| compound | symmetry | system | theory | calculated smallest valence-to-conduction band gap at the same k-point [eV] | energy difference ΔE with respect to the unstrained lattice [meV per atom] | average in-plane stress (tensile positive) [GPa] | expt. |
|---|---|---|---|---|---|---|---|
| ordered Cd0.25Zn0.75Se | R3m, #160 | -2.4% isotropic strain within the (11-20) plane | HSE06 | 1.888 | 9.537 | -2.601 | Cd0.25Zn0.75Se (alloy, F-43m): band gap 2.46 eV (film, 15 K, photoluminescence) |